DFT results

Formula & Space group & Case & Functional & Remark & Highest phonon wavenumber at q = 0 (without LO–TO splitting) [cm⁻¹] & lab value \\
\hline
orthorhombic gallium & Cmce, No. 64 & - & PET-OMAD-S (machine-learned potential) & without LO-TO splitting & 237 & highest zone-centre phonon 246 cm⁻¹ (Raman scattering) \\
orthorhombic perovskite sodium tantalum oxide & Pnma, No. 62 & at a pressure of 8 GPa & DFT-PBEsol & without LO-TO splitting & 966 & - \\
HfSSe & - & 2D form, in-plane strain: +2.4%, biaxial & rSCAN & without LO-TO splitting & 298 & - \\
tetragonal ordered Cd$_{0.2}$Hg$_{0.8}$S & I$\bar{4}$m2, No. 119 & - & MACE-MPA-0 (machine-learned potential) & without LO-TO splitting & 251 & - \\